Simulation summary

## DyS₂Tl (0001) surface (No. 166)
r²SCAN+rVV10 results
remark: 4f levels left out
electron affinity χ from a semilocal functional: 2.31 eV
ionisation energy I at the semilocal level: 4.03 eV

## Ga₉Ni₂Sc₃ (No. 71)
r2SCAN results
formation energy from the elements: -0.54 eV per atom

## U2Co3Al (P63/mmc)
r2SCAN results
theoretical density: 12.91 g/cc
E_hull (compound itself excluded from the hull): 51 meV per atom
E_coh: 5.00 eV per atom
total DOS at the Fermi energy: 1.01 per eV per atom
observed: density = 12.97 g/cm³ (MgZn2 type, X-ray density)

## LiNbO3-type O₃SnZn (11-20) surface
HSE06, as a correction to r²SCAN+rVV10 results
IP_HSE06: 8.66 eV
electron affinity χ calculated with HSE06: 5.45 eV

## Mo₄Nb₃Ti₂ (No. 139)
r2SCAN results
average volume per atom: 16.4 Å³ per atom

## B₂Fe₅Y (No. 71)
r2SCAN results
average volume per atom: 11.8 Å³ per atom

## LaMg4Sn2 (P42/mnm)
r2SCAN results
shear modulus G: 33 GPa
Young's modulus E: 81 GPa

## CuHg₂InSe₄ (102) surface (No. 121)
r2SCAN results
surface energy per unit area: 0.32 J/m2

## Cu₂PtSc (221) surface (No. 123)
r2SCAN results
surface energy per unit area: 1.25 J/m2

## Ca6GaN5 (P63/mcm)
r²SCAN+rVV10 results
bulk modulus B: 81 GPa

## Gd₂NiRh (No. 26)
r2SCAN results
elongation of the Wulff shape: 1.07
Wulff shape flatness: 1.04
percentage of total facet area from the dominant form in the equilibrium morphology: 27.9 %
surface energy weighted by Wulff facet area fractions: 1.22 J/m2
E_f of a 5 nm nanoparticle: -0.341 eV per atom
Wulff shape sphericity Ψ: 0.95

## Mg₃Se₄Zn (No. 215), neutral missing Zn atom (VZn), Zn-rich conditions
r2SCAN results
formation enthalpy: 4.46 eV

## Mg₄SSe₃ (No. 160), Rh-on-Mg substitution (RhMg)
the study of a defect in HSE06 (with r²SCAN+rVV10's lattice and size correction) results
donor level below the CBM (HSE06): 2.93 eV
defect acceptor charge transition level (CTL) relative to EV from the HSE06 hybrid functional: 2.70 eV
depth of the deepest CTL from the closest band edge (HSE06 hybrid functional): 0.99 eV

## Al₃Ga₃Ta₂ (No. 115)
r2SCAN results
formation energy from the elements: -0.32 eV per atom

## WO3 (P21/c), interstitial Cu
a hydrogen-like model (on r²SCAN's band mass) results
remark: a hydrogen-like estimate
donor energy level below the bottom of the conduction band: 0.02 eV

## Sc6S5 (C2/m), interstitial He
r2SCAN results
E_bind (single He interstitial): -1.78 eV
relaxation volume of one He interstitial: 5.6 Å³
change in total magnetic moment of the cell on adding one He atom: 0.00 Bohr magnetons

## Al₃Os (No. 136)
r²SCAN+rVV10 results
net magnetization: 0.00 μB/atom

## Bi₈Ga₁₅NiP₈ (021) surface (No. 5)
r²SCAN+rVV10 results
surface energy per unit area: 0.76 J/m2

## AgY₂Zn₁₆ (No. 160)
r2SCAN results
bulk modulus B: 96 GPa

## B1 IRb
HSE06 results
calculated minimum direct band gap: 4.84 eV
calculated fundamental gap including spin–orbit effects: 4.50 eV
observed: band gap = 6.1 eV (rocksalt), band gap = 6.3 eV (NaCl structure)

## alpha-N₄Si₃ (No. 159), Be-on-Si substitution (BeSi)
the study of a defect (r²SCAN, against HSE06's band edges) results
defect formation energy for a midgap Fermi level, minimized over the allowed atomic chemical potentials: 1.10 eV

## Cu₂Ge₃Hf₃ (No. 63)
r²SCAN+rVV10 results
theoretical density: 11.29 g/cc
E_hull (compound itself excluded from the hull): 26 meV per atom
E_coh: 5.65 eV per atom
total DOS at the Fermi energy: 0.43 per eV per atom

## Ag₂S₄SnZn (No. 121)
an optimally tuned hybrid (PBE-based, with a spin-orbit correction) results
calculated Eg,dir − Eg,fund (OT hybrid functional): 0.00 eV

## Al₂Ca₂O₆Sr (No. 166)
r²SCAN+rVV10 results
calculated bandgap: 3.96 eV

## S₃Tl₂ (0001) surface (No. 166)
r²SCAN+rVV10 results
surface energy per unit area: 0.18 J/m2

## AcCu₂Zn₉ (301) surface (No. 141)
r2SCAN results
surface energy per unit area: 1.34 J/m2

## Bi₁₆Mg₇O₄₈Sc (100) surface (No. 69)
r2SCAN results
surface energy per unit area: 1.06 J/m2

## Al₅La (No. 191)
r²SCAN+rVV10 results
average volume per atom: 19.9 Å³ per atom

## ErNiGeSi2 (Cmmm)
r2SCAN results
bulk modulus B: 124 GPa

## Ba4SnS5 (I4)
r²SCAN+rVV10 results
shear modulus G: 20 GPa
Young's modulus E: 53 GPa

## TaW₇ (No. 123)
r2SCAN results
average volume per atom: 16.1 Å³ per atom

## Zr4TlC3 (P63/mmc)
PBEsol results
shear modulus G: 109 GPa
Young's modulus E: 268 GPa